Simulation summary

## Sr₂Au₇Ga₂ (No. 12)
r2SCAN results
worst-axis ρ0λ: 32.1 ×10⁻¹⁶ Ω m²

## SrMgPt2Ga2 (P-3m1)
r2SCAN results
worst-axis ρ0λ: 41.8 ×10⁻¹⁶ Ω m²

## CrCl₃·6H₂O (No. 167)
r2SCAN+U+rVV10 results
cell volume per atom: 10.7 A^3/atom
measured: volume 11.10 Å³/atom (diffraction)

## LiSm₂IrO₆ (No. 14)
r2SCAN shifted to the HSE06 gap results
index of refraction at 589 nm along a principal axis tilted 56° from a: 2.01
refractive index at 22° from [001] at a wavelength of 589 nm: 2.00
RI at 589 nm (along b): 2.92

## MgZr₄S₈ (No. 12)
r2SCAN results
imaginary dielectric function ε2 (interband only) at 3 eV: 6.2
imaginary dielectric function ε2 (interband only) at 5 eV: 4.6

## Li₃Mg₂NpO₆ (No. 12)
r2SCAN shifted to the HSE06 gap results
absorption threshold for vertical transitions at α = 1 μm⁻¹: 3.19 eV
calculated onset–gap separation (E_onset − E_gap): 0.02 eV
absorption threshold for vertical transitions at α = 10 μm⁻¹: 5.92 eV
α_dir(589 nm): 0.00 per μm
ideal solar conversion efficiency of a 0.5 micron thick PV cell without phonon-assisted absorption: 1.4 %

## YHf₂NiCu₂Al₃ (No. 38)
r2SCAN results
Re εr at 633 nm wavelength: 0.71
imaginary relative permittivity (2nk) at 633 nm: 20

## Cd(CH₄N₂S)₂(SCN)₂·2H₂O (No. 2)
r2SCAN+rVV10 results
shear modulus of elasticity: 8.1 GPa
Young's modulus E: 21.0 GPa
Poisson's coefficient ν: 0.30
crystallographic density Dx: 2.06 g/cm³
inverse volume compressibility: 16.9 GPa
universal elastic anisotropy index: 1.9